Computed values

In experiments on BaPd(IO3)4 (P1), the volume is 16.60 Å³/atom (293 K, diffraction). At the r²SCAN level, BaPd(IO₃)₄ (space group P1, triclinic) shows a cell volume per atom of 16.9 Å³/atom.